{"formula": "V-Au compound VAu₄", "sg": "I4/mmm", "case": "(001) plane strained biaxially by +3%", "xc": "HSE03", "calculated band gap Eg [eV]": 0.00}
{"formula": "Mg2PbSiSb4", "sg": "I-4", "case": "+1.6% biaxial strain in the (001) plane, other dimensions held", "xc": "LAK", "calculated band gap Eg [eV]": 0.45}
{"formula": "BeCu2GeSe3S", "sg": "Cm", "xc": "HSE06", "calculated band gap Eg [eV]": 0.94}
{"formula": "TlInTeS₄", "sg": "I4̄", "xc": "revM11", "calculated band gap Eg [eV]": 6.65}
{"formula": "Cd₂MnI₅Cl", "sg": "Cm", "case": "+1.5% strain applied along the [100] axis", "xc": "HSE06", "calculated band gap Eg [eV]": 3.05}
{"formula": "titanium telluride Ti₃Te", "sg": "Pm3̄n", "xc": "OFR2", "calculated band gap Eg [eV]": 0.00}
{"formula": "Ru-Rh-Al compound RuRh₃Al₄", "sg": "P4/mmm", "case": "constrained to the RuCo₃Al₄ lattice", "xc": "vdW-DF-cx", "calculated band gap Eg [eV]": 0.00}
{"formula": "Ca-Al-Ga compound Ca₃Al₄Ga₂", "sg": "P6̄2m", "xc": "WC", "calculated band gap Eg [eV]": 0.00}
{"formula": "silver indium telluride (AgInTe₂)", "sg": "R3m", "measured": "AgInTe2 (I-42d): band gap 0.96 eV", "xc": "MS0", "calculated band gap Eg [eV]": 0.00}
{"formula": "Ga3AlN4", "sg": "Amm2", "case": "-1.5% uniaxial strain along [001]", "measured": "Al0.25Ga0.75N (alloy, amorphous): optical gap 4.1 eV (film, from transmission cutoff near 300 nm, UV-visible transmission)", "xc": "LMBJ", "calculated band gap Eg [eV]": 3.38}
{"formula": "B₃N₂As", "sg": "I4̄m2", "case": "pressure: 2.5 GPa", "xc": "HSE12s", "calculated band gap Eg [eV]": 1.65}
{"formula": "Cu-In-Sn compound CuInSn", "sg": "P4₂/mmc", "xc": "HSE06", "calculated band gap Eg [eV]": 0.00}
{"formula": "scandium lanthanum bismuth oxide Sc₄La₃BiO₁₂", "sg": "P1", "case": "(001) plane strained biaxially by -1%", "xc": "GGA-PBEsol", "calculated band gap Eg [eV]": 3.29}
{"formula": "hexagonal lanthana", "sg": "P3̄m1", "case": "+1.5% strain applied along the [11̄00] axis", "measured": "unstrained La2O3 (P-3m1): band gap 5.4 eV (single crystal, optical absorption edge)", "xc": "r2SCAN0", "calculated band gap Eg [eV]": 6.28}
{"formula": "Ag₂CdGeSe₂Te₂", "sg": "C2", "case": "-0.5% strain applied along the [010] axis", "xc": "HSE06", "calculated band gap Eg [eV]": 0.72}
{"formula": "wurtzite cadmium sulphide", "measured": "band gap 2.45 eV (wurtzite, direct)", "xc": "LC-ωPBE", "calculated band gap Eg [eV]": 7.06}
{"formula": "Ag-Pb-Bi compound AgPbBi", "sg": "C2/m", "xc": "r2SCAN+SOC", "calculated band gap Eg [eV]": 0.00}
{"formula": "CaBeF4", "sg": "I41/a", "case": "+5.4% shear strain between [110] and [001]", "xc": "r2SCAN+D3(BJ)-ATM", "calculated band gap Eg [eV]": 9.06}
{"formula": "Sb₂STe₂", "sg": "C2/m", "xc": "HSE06+D3(BJ)", "calculated band gap Eg [eV]": 0.49}
{"formula": "GaAl2B2Sb5", "sg": "R3m", "xc": "HSE06", "calculated band gap Eg [eV]": 0.17}
{"formula": "silicon diselenide (SiSe₂)", "sg": "P4₁2₁2", "measured": "SiSe2 (phase not stated): band gap 2.4 eV", "xc": "OFR2", "calculated band gap Eg [eV]": 0.00}
{"formula": "epsilon-indium monoselenide", "measured": "band gap 1.31 eV (4 K, near-band-edge photoluminescence peak)", "xc": "HSE06+D3", "calculated band gap Eg [eV]": 1.22}
{"formula": "magnesium molybdate (MgMoO₄)", "sg": "P2₁/c", "measured": "MgMoO4 (C2/m): optical gap 4.97 eV (the energy at which the edge's Urbach tails converge, from 100 to 500 K, by optical absorption, on a single crystal)", "xc": "HSE06", "calculated band gap Eg [eV]": 6.12}
{"formula": "Hf3Te2", "sg": "I4/mmm", "xc": "HSE06+D3(BJ)", "calculated band gap Eg [eV]": 0.00}
{"formula": "tetragonal silver thiogallate", "case": "(001) plane strained biaxially by -4.5%", "measured": "unstrained AgGaS2 (chalcopyrite, I-42d): band gap 2.55 eV", "xc": "HSE06", "calculated band gap Eg [eV]": 2.26}
{"formula": "V₄Se₅S₃", "sg": "Cm", "xc": "rVV10", "calculated band gap Eg [eV]": 0.00}
{"formula": "TiSi₂C₃", "sg": "P3m1", "case": "(101̄0) plane strained biaxially by +1%", "xc": "RS-DDH", "calculated band gap Eg [eV]": 1.65}
{"formula": "Mo2Ag2Cu", "sg": "I4mm", "case": "at 8 GPa", "xc": "HSE06", "calculated band gap Eg [eV]": 0.00}
{"formula": "scandium gold tin germanide Sc₂Au₂SnGe", "sg": "P4̄m2", "xc": "HSE12", "calculated band gap Eg [eV]": 0.51}
{"formula": "Ta-Rh-Pt-Cu compound TaRhPtCu", "sg": "F4̄3m", "xc": "HSE06", "calculated band gap Eg [eV]": 0.00}
{"formula": "BeZn3S2Se2", "sg": "Amm2", "xc": "evGW0@PBEsol", "calculated band gap Eg [eV]": 3.34}
{"formula": "LaRu₂Ge₂N", "sg": "Fmmm", "xc": "HISS+SOC", "calculated band gap Eg [eV]": 0.00}